Crystal; Space group; Functional; Volume [Å³ per atom]; measured
B2O3; P-4n2; HSE; 13.1; B2O3 (P3121): volume 9.05 Å³/atom (diffraction)
La3NiSi3; #44; r²SCAN; 23.5; -
RbAu3Se2; #164; GGA-PBEsol; 28.0; volume 28.17 Å³/atom (diffraction)
CeNi5Sb3; #63; r²SCAN; 17.4; -
LiSbSi2O6; #9; r²SCAN; 15.1; -
lime (CaO); -; r2SCAN+rVV10; 13.7; volume 13.92 Å³/atom (298 K, diffraction)
UTcRuGa; #216; GGA-PBE; 16.9; -
LuIrOSe2; #164; vdW-DF-cx; 18.0; -
Ca3La2Pb3; P63/mcm; r2SCAN+rVV10; 34.5; -
AcCmO3; Pnma; r²SCAN; 17.1; -
K4MnMo3O12; #2; r2SCAN+U; 17.7; -
ordered Cs0.2Rb0.8Cl; #12; r2SCAN+rVV10; 40.1; -
B7Se2; C2; r2SCAN+rVV10; 11.0; -
Pd7Ga2; P-1; GGA-PBE; 15.2; -
BaCuCrTe3; #63; r²SCAN; 28.0; -
LiTi2Cl6; Fdd2; GGA-PBE; 21.9; -
NaAgGeS3; #9; HSEsol; 23.2; -
SrZnSb2; #62; GGA-PBE; 28.5; volume 28.08 Å³/atom (diffraction)
CsPd2AuSe4; #65; r2SCAN+rVV10; 30.1; -
NaCaZn2Ge2; P-3m1; r²SCAN; 20.5; -
Sc2CO; #166; r2SCAN+rVV10; 11.9; -
Bi2Br3F3; #12; GGA-PBE; 25.8; -
KRh6Sn4; #187; r²SCAN; 18.5; -
Co2OI2; #139; r2SCAN+U+rVV10; 22.9; -
YCoTe; F-43m; r2SCAN+rVV10; 20.3; -
Y2Hf3Zr2O13; #1; GGA-PBE; 12.2; -
RbMn2AsTe; I4mm; r2SCAN+rVV10; 27.1; -
NaRhIn2; #63; r²SCAN; 21.5; -
Na4NiOF4; #129; r2SCAN+U; 11.3; -
RbGd2F7; #12; GGA-PBE; 14.8; -
rock-salt SnTe; Fm-3m; rev-vdW-DF2; 32.4; volume 31.11 Å³/atom (diffraction)
AgAl5Se8; P-42m; r²SCAN; 25.0; -